crystal  symmetry  functional  result  observed
C$_{5}$H$_{4}$N$_{2}$O$_{5}$Pb  P2$_{1}$/c  r²SCAN+rVV10  theoretical minimum direct band gap 3.03 eV; theoretical band gap with SOC 3.01 eV  -
Cu$_{2}$Fe$_{3}$Sn(PO$_{4}$)$_{6}$  P1  HSE06  theoretical minimum direct band gap 0.21 eV  -
KVO(AsO$_{4}$)  Pna2$_{1}$  r²SCAN+U  theoretical minimum direct band gap 1.36 eV  -
Ra$_{3}$HfSn$_{2}$O$_{9}$  P-3m1  HSE06  theoretical minimum direct band gap 4.04 eV; theoretical band gap with SOC 3.85 eV; theoretical direct band gap with SOC 3.85 eV  -
olivine MgFeSiO$_{4}$  -  HSE06  theoretical minimum direct band gap 3.92 eV  -
YOF  Fddd  HSE06  theoretical minimum direct band gap 6.77 eV; theoretical band gap with SOC 6.65 eV  YOF (R-3m): band gap 7.2 eV (powder)
AgZnF$_{5}$  P-1  r2SCAN  theoretical minimum direct band gap 0.52 eV  -
C$_{2}$H$_{4}$O$_{6}$P$_{2}$Sn$_{2}$  P2$_{1}$/c  HSE06  theoretical minimum direct band gap 4.75 eV; theoretical band gap with SOC 4.72 eV; theoretical direct band gap with SOC 4.74 eV  -
LaHfTaO$_{6}$  P-31c  HSE06  theoretical minimum direct band gap 6.02 eV; theoretical band gap with SOC 5.98 eV; theoretical direct band gap with SOC 5.98 eV  -
Mn$_{3}$V(PO$_{4}$)$_{6}$  R3  HSE06  theoretical minimum direct band gap 0.25 eV  -
NaAg$_{2}$GeF$_{8}$  P2/m  HSE06  theoretical minimum direct band gap 1.28 eV  -
ordered MgSn$_{0.5}$Si$_{0.5}$N$_{2}$  I-42m  GW (G₀W₀@r²SCAN)  theoretical minimum direct band gap 3.58 eV; Z$_{VBM}$ 0.77; quasiparticle renormalization factor Z at the CBM 0.81; theoretical band gap with SOC 3.05 eV; theoretical direct band gap with SOC 3.58 eV  -
CsMgSbS$_{3}$  P2$_{1}$/m  r²SCAN+rVV10  theoretical minimum direct band gap 2.12 eV; theoretical band gap with SOC 1.82 eV  -
ordered Cs$_{0.5}$Rb$_{0.5}$InI$_{4}$  R-3  HSE06  theoretical minimum direct band gap 3.46 eV; theoretical band gap with SOC 3.14 eV; theoretical direct band gap with SOC 3.14 eV  -
NpS$_{2}$  Fm-3m  HSE06  theoretical minimum direct band gap 2.39 eV  -
Ra$_{2}$EuNbO$_{6}$  Fm-3m  HSE06  theoretical minimum direct band gap 3.63 eV  -